How well do first-principles methods describe URhAl (P-62m)?

Lattice constant c. Measurements give 4.019 Å (ZrNiAl type). Calculations give 4.135 Å with PBEsol.

Net moment. Experiment gives 0.35 μB (saturation moment per atom, single crystal, 2 K, SQUID magnetometry). Calculations give 0.389 μB/atom with LDA+SOC, 0.752 μB/atom with HSE06, 0.742 μB/atom with HISS, 0.474 μB/atom with PBEsol+SOC, 0.595 μB/atom with WC, 0.664 μB/atom with N12, 0.613 μB/atom with optB88-vdW, 0.592 μB/atom with PBEsol, 0.656 μB/atom with TM, 0 μB/atom with r2SCAN and 0.536 μB/atom with LDA.

Lattice constant a. In the lab it is 6.965 Å. Calculations give 6.709 Å with PBEsol.

Volume. Measurements give 18.79 Å³/atom (diffraction). Calculations give 18.67 Å³/atom with PET-OMat-S (machine-learned potential), 17.91 Å³/atom with PBEsol, 18.9 Å³/atom with r2SCAN and 18.42 Å³/atom with N12.

Band gap. Experiment gives 0 eV (a metal, no gap). Calculations give 0.00 eV with LDA, 0.00 eV with r2SCAN, 0.00 eV with N12, 0.00 eV with PBEsol+SOC, 0.00 eV with LDA+SOC, 0.00 eV with PBEsol, 0.00 eV with HSE06, 0.00 eV with TM, 0.00 eV with HISS, 0.00 eV with WC and 0.00 eV with optB88-vdW.